Simulation summary

## rhombohedral diantimony tritelluride (R-3m, no. 166), Cd_Sb center, site fraction 1/14
r²SCAN+D3(BJ) results
a: 4.262 angstrom
unit cell dimension c: 31.11 angstrom
⟨d⟩ from the doped site to its 6 NNs: 3.056 angstrom
change in average atomic volume: -1.283 %

## cubic platinum dibismuthide
DFT-r2SCAN results
a: 6.770 angstrom
calculated density: 13.12 g/cc
⟨dNN⟩: 2.799 angstrom
Bi–neighbour distance averaged over the 4 closest atoms: 2.856 angstrom
experimental value: a = 6.7 Å (298 K, X-ray powder diffraction), density = 13.526 g/cm³ (pyrite, 298 K)

## CoNiSi4 (R-3m, no. 166)
DFT-PBEsol results
a: 3.770 angstrom
unit cell dimension c: 18.50 angstrom
calculated density: 5.031 g/cc
⟨dNN⟩: 2.290 angstrom
Co–neighbour distance averaged over the 8 closest atoms: 2.292 angstrom

## ordered Ge0.8Si0.2 (R-3m, no. 166), P_Si center, site fraction 1/14
DFT-r2SCAN results
a: 3.983 angstrom
unit cell dimension c: 48.63 angstrom
⟨d⟩ from the doped site to its 4 NNs: 2.430 angstrom
change in average atomic volume: 0.368 %

## ordered Sc0.75Al0.25N (Cmmm, no. 65), C_N center (next to 2 Al and 4 Sc), 6.25% C substitution
DFT-PBEsol results
a: 6.180 angstrom
cell length b: 8.844 angstrom
unit cell dimension c: 3.107 angstrom
⟨d⟩ from the doped site to its 6 NNs: 2.207 angstrom
change in average atomic volume: 0.761 %

## Hf3TiS5Se3 (P3m1, no. 156)
PBE+D3(BJ) results
a: 3.599 angstrom
unit cell dimension c: 23.33 angstrom

## Ge2CO2 (I-4m2), under -0.5% of biaxial strain in the (001) plane (on the ordered crystal's own axes)
PBE+D3(BJ) results
a: 3.115 angstrom
unit cell dimension c: 12.61 angstrom

## Ag2CdTiO4 (P-3m1, no. 164), Ga_Ti center, site fraction 1/4
DFT-PBEsol results
a: 3.121 angstrom
unit cell dimension c: 12.70 angstrom
⟨d⟩ from the doped site to its 6 NNs: 2.041 angstrom
change in average atomic volume: -0.155 %

## hafnium(IV) selenide (P-3m1, no. 164), Sc_Hf center, -1.5% biaxial strain in the (0001) plane, 1/9 doping
PBE+D3(BJ) results
a: 3.660 angstrom
unit cell dimension c: 6.054 angstrom
⟨d⟩ from the doped site to its 6 NNs: 2.671 angstrom
change in average atomic volume: -0.964 %

## Fe3Sn (Fm-3m, no. 225)
DFT-PBEsol results
a: 5.914 angstrom

## BaCu2S2 (I4/mmm, no. 139)
DFT-PBEsol results
a: 3.858 angstrom
unit cell dimension c: 12.44 angstrom
calculated density: 5.890 g/cc
⟨dNN⟩: 2.545 angstrom
shortest interatomic distance: 2.373 angstrom
experimental value: a = 3.91 Å

## matlockite (PbFCl) (P4/nmm), under -1.5% of biaxial strain in the (001) plane
DFT-PBE results
a: 4.081 angstrom
unit cell dimension c: 7.558 angstrom
experimental value: unstrained PbFCl (matlockite, P4/nmm): a = 4.11, c = 7.233 Å

## Mg2Zn3O5 (R-3m), Cu substituting for Zn (site 1 of 2), 16.7% Cu
DFT-PBE results
a: 3.035 angstrom
unit cell dimension c: 37.30 angstrom
⟨d⟩ from the doped site to its 6 NNs: 2.270 angstrom
change in average atomic volume: 0.278 %

## AlIn3N4 (P-43m)
DFT-r2SCAN results
a: 4.837 angstrom

## MgHfN2 (I-42d, no. 122), Ga_Hf center, site fraction 1/8
DFT-PBE results
a: 4.825 angstrom
unit cell dimension c: 9.668 angstrom
⟨d⟩ from the doped site to its 4 NNs: 2.002 angstrom
change in average atomic volume: -1.286 %

## Ge3N4 (I-43d), C substituting for N, 1 in 16
DFT-PBEsol results
a: 6.862 angstrom
⟨d⟩ from the doped site to its 3 NNs: 1.910 angstrom
change in average atomic volume: 1.060 %

## WMoS2Se2 (P3m1, no. 156)
PBE+D3(BJ) results
a: 3.210 angstrom
unit cell dimension c: 24.85 angstrom

## Ge3Si2C3 (P3m1, no. 156)
DFT-PBE results
a: 3.374 angstrom
unit cell dimension c: 11.34 angstrom

## ordered Hf0.5Zr0.5N (P4/mmm, no. 123), Mo_Zr center, site fraction 1/8
DFT-PBE results
a: 3.217 angstrom
unit cell dimension c: 4.551 angstrom
⟨d⟩ from the doped site to its 6 NNs: 2.285 angstrom
change in average atomic volume: -1.044 %

## zinc blende indium monoantimonide (F-43m, no. 216)
DFT-PBE results
a: 6.636 angstrom
calculated density: 5.378 g/cc
⟨dNN⟩: 2.873 angstrom
shortest interatomic distance: 2.873 angstrom
experimental value: a = 6.479 Å (sphalerite, 298 K), density = 5.79 g/cm³ (single crystal, 298 K)

## BST 50/50 (Amm2, no. 38), F_O center (site 2 of 4), 16.7% F substitution
DFT-r2SCAN results
a: 3.950 angstrom
cell length b: 8.115 angstrom
unit cell dimension c: 7.929 angstrom
⟨d⟩ from the doped site to its 2 NNs: 2.150 angstrom
change in average atomic volume: 2.086 %

## HfZr2N3 (Pmmn, no. 59), Ti_Hf center, site fraction 1/4
DFT-PBE results
a: 3.217 angstrom
cell length b: 4.559 angstrom
unit cell dimension c: 9.686 angstrom
⟨d⟩ from the doped site to its 6 NNs: 2.250 angstrom
change in average atomic volume: -1.187 %

## PtSTe (Cm, no. 8)
DFT-PBEsol results
a: 10.39 angstrom
cell length b: 7.582 angstrom
unit cell dimension c: 8.351 angstrom

## lithium gallium disulfide (P-3m1, no. 164), Br_S center, site fraction 1/18
DFT-PBEsol results
a: 3.531 angstrom
unit cell dimension c: 6.082 angstrom
⟨d⟩ from the doped site to its 6 NNs: 2.732 angstrom
change in average atomic volume: 1.916 %

## tetragonal scheelite BiVO4 (I41/a)
DFT-PBEsol results
a: 5.112 angstrom
unit cell dimension c: 11.57 angstrom
calculated density: 7.117 g/cc
⟨dNN⟩: 1.843 angstrom
Bi–neighbour distance averaged over the 8 closest atoms: 2.440 angstrom
experimental value: a = 5.147, c = 11.722 Å (tetragonal scheelite type); BiVO4 (pucherite, Pbcn): density = 6.63 g/cm³ (calculated from unit cell, X-ray)

## cubic boron monoarsenide, Sn_As center, site fraction 1/27
DFT-r2SCAN results
a: 4.804 angstrom
⟨d⟩ from the doped site to its 4 NNs: 2.209 angstrom
change in average atomic volume: 1.097 %

## aurivilliusite (Hg2OI), free-standing 2D crystal, layer count 1
PBE+D3(BJ) results
a: 7.065 angstrom
cell length b: 18.29 angstrom

## Cu5NiSn2 (Pmm2, no. 25)
DFT-PBE results
a: 4.338 angstrom
cell length b: 5.412 angstrom
unit cell dimension c: 4.862 angstrom

## Li3GaAl2O6 (C2/m), Hg substituting for Al, 1 in 6
DFT-PBEsol results
a: 9.732 angstrom
cell length b: 2.882 angstrom
unit cell dimension c: 8.395 angstrom
⟨d⟩ from the doped site to its 6 NNs: 2.202 angstrom
change in average atomic volume: 5.527 %

## manganese thiochromite (I4_1/amd, no. 141), Fe_Mn center, site fraction 1/4
DFT (LDA) results
remark: doubtful
a: 6.831 angstrom
unit cell dimension c: 9.627 angstrom
⟨d⟩ from the doped site to its 4 NNs: 2.139 angstrom
change in average atomic volume: -1.188 %

## In3P2As (I4/mmm), Si substituting for In (next to 1 As and 5 P), 1 in 15
DFT-r2SCAN results
a: 3.931 angstrom
unit cell dimension c: 16.65 angstrom
⟨d⟩ from the doped site to its 6 NNs: 2.556 angstrom
change in average atomic volume: -0.292 %

## ZrSSe (Imma, no. 74)
DFT-r2SCAN results
a: 7.468 angstrom
cell length b: 7.665 angstrom
unit cell dimension c: 10.58 angstrom